Simulation summary

- NaLi2CuS2 in P-6m2: DFT-PBEsol theoretical density 3.007 g cm⁻³, mean distance to the closest neighbouring atom 2.553 angstrom, lattice parameter along the a axis 4.191 angstrom, lattice constant c 5.973 angstrom, mean Na-site bond distance (CN = 3) 2.420 angstrom
- Li₂MnFeO₄ in P2, -1.5% biaxial strain in the (001) plane: DFT-PBE maximum spin magnetic moment on a single atom 3.502 Bohr magnetons, strain energy per atom 2.741 meV atom⁻¹
- MoN (molybdenum mononitride) in P6₃/mmc: PET-OMAD-S (machine-learned potential) volume per atom 9.8 Å³ per atom; vs observed: MoN (P63mc): volume = 10.01 Å³/atom (diffraction)
- zincite (zinc oxide): SevenNet-l3i5+D3(BJ) (machine-learned potential) C44 34.44 GPa; vs observed: C44 = 42.5 GPa (hexagonal, single crystal, 293 K)
- ordered InP₀.₅As₀.₅ in C2: GFN1-xTB (tight binding) isotropic shear modulus μ (Hill approximation) 18.82 GPa, Young's modulus E in the Hill approximation 51.10 GPa, Voigt-Reuss-Hill Poisson ratio ν_VRH 0.358, H_V (empirical estimate) 2.842 GPa, longitudinal sound speed in the polycrystalline material 4.078 km/s, S-wave velocity of the polycrystalline material 1.919 km/s
- W₂MoReS₈ in P3m1, +2.4% uniaxial strain along [11-20]: PBE+D3(BJ) average Poisson strain -0.423 %
- CsNiI₃ in P6₃/mmc: DFT-PBEsol electron effective mass m* 1.19 mₑ
- ordered In₀.₂Al₀.₈P₀.₆As₀.₄ in R3m, +1.6% biaxial strain in the (0001) plane: DFT-PBE lattice strain Δd/d_0 of the (0001) planes -0.791 %
- B4As3Sb in Cm, -1% biaxial strain in the (001) plane: GFN1-xTB (tight binding) strain energy per atom 2.881 meV atom⁻¹, average of the two in-plane principal stresses (tension taken as positive) -3.408 GPa
- YPbPO in P4/mmm: MACE-MPA-0 (machine-learned potential) bulk modulus 96 GPa
- Zr2V2GeSi in P4mm: DFT-PBE (remark: doubtful: it includes the strain energy of another functional's geometry) E_form -0.71 eV/atom
- Sr₂GaTaO₆ (strontium gallium tantalate) in Fm3̄m, +3% biaxial strain in the (110) plane, other dimensions held: PET-OMat-S (machine-learned potential) (remark: without LO-TO splitting) maximum zone-center phonon frequency (no LO-TO splitting) 769 cm^-1
- Na₂HfMoO₆ in R3: DFT-PBE computed VBM–CBM gap 1.84 eV
- InMnO3 in P63/mmc, spins ferromagnetic: DFT-PBE D(E) averaged from about 0.2 eV below to about 0.2 eV above E_F 0.175 states/eV per atom, spin polarization near the Fermi level 4.94 %, maximum spin magnetic moment on a single atom 3.479 Bohr magnetons; vs observed: InMnO3 (hexagonal manganite, P63cm): ordered moment = 3.25 μB (for Mn, 1.5 K, neutron powder diffraction)
- ordered VW₀.₅Mo₀.₅S₄ in P6̄m2, -2% uniaxial strain along [1-100]: PBE+D3(BJ) average Poisson strain 0.381 %
- CaTi₃O₆ in P4/mmm: MACE-MPA-0 (machine-learned potential) volume per atom 11.7 Å³ per atom
- Al₆P₅As in C222: SCAN directionally averaged hole effective mass (harmonic mean) 0.344 mₑ
- ZrSnS₄, freestanding sheet: WC computed minimum direct band gap 0.788 eV
- HfWO₄ in Pmmm: DFT-PBEsol E_form -2.64 eV/atom
- CrMnTe₂ in P3̄m1: DFT-PBE D(E) averaged from about 0.2 eV below to about 0.2 eV above E_F 0.617 states/eV per atom, ⟨v_F⟩ 3.623 10⁵ m/s, spin polarization near the Fermi level 10.93 %, maximum spin magnetic moment on a single atom 3.816 Bohr magnetons, energy difference ΔE with respect to the Pmma phase 1.42 meV atom⁻¹
- TaNbC in P3m1, +3% biaxial strain in the (10-10) plane: DFT-r2SCAN lattice constant c 15.34 angstrom, theoretical density 10.92 g cm⁻³, mean distance to the closest neighbouring atom 2.173 angstrom, shortest Nb nearest-neighbour distance 2.184 angstrom, d_max from Nb to its first coordination shell 2.245 angstrom, lattice strain Δd/d_0 of the (101̄0) planes -2.193 %
- LiBiTi₂O₆ in R3: DFT-PBEsol volume per atom 11.3 Å³ per atom
- Li₃V₃NbO₈ in C2/m, -3% biaxial strain in the (001) plane: PET-OMat-S (machine-learned potential) strain energy per atom 15.19 meV atom⁻¹, average of the two in-plane principal stresses (tension taken as positive) -7.766 GPa
- cubic silver oxide: DFT (LDA) (remark: doubtful: the gap is so narrow that the bands may be crossed or inverted) computed VBM–CBM gap 0.11 eV; vs observed: band gap = 1.46 eV